We ran DFT (PBEsol) on neutral antisite germanium on the selenium sublattice in a sheet of ordered GeS0.5Se0.25Te0.25 (32-atom cell) and found that its work function φ is 4.42 eV.

We ran DFT (PBE) on the (0 0 1) surface of In (I4/mmm) (13.7 Å film) and found that its work function φ is 3.92 eV. Experimentally, In (I4/mmm) has a work function of 4.12 eV.

We ran DFT (PBEsol) on a film, in (111) orientation, of NiSi2 (about 9 Å thick, with Cu for the outermost Si) and found that its work function φ is 4.33 eV.

We ran DFT (r2SCAN) on the (1 1 1) surface of L12 La3In (Pm-3m) (11.7 Å film) and found that its work function φ is 3.07 eV.

We ran DFT (PBE) on the (1 0 0) surface of CuSe2 (Pnnm) (10.0 Å film) and found that its work function φ is 4.94 eV.

We ran DFT (PBE) on a film, in (11-20) orientation, of Ni (about 8 Å thick, with Pd for the outermost Ni) and found that its work function φ is 4.84 eV.

When the (1 1 0) surface of TaW3 (Fm-3m) (4.5 Å film) is calculated with DFT (PBEsol), the work function φ is 4.62 eV.

We ran DFT (PBEsol) on the (1 1 0) surface of MnFe (P4/mmm) (5.1 Å film) (remark: doubtful) and found that its work function φ is 4.95 eV.

When a 2D form of ScAlSTe2 is calculated with DFT (PBE), the work function φ is 4.89 eV.

When the (0 0 1) surface of MgPb (Pmma) (16.0 Å film) is calculated with DFT (PBE), the work function φ is 3.99 eV.

When the (0 1 0) surface of Hf2TaC3 (Immm) (9.1 Å film) is calculated with DFT (PBEsol), the work function φ is 3.68 eV.

We ran DFT (PBEsol) on the (10-10) surface of C14 ScMn2 (P63/mmc) (4.2 Å film) (remark: doubtful) and found that its work function φ is 3.26 eV.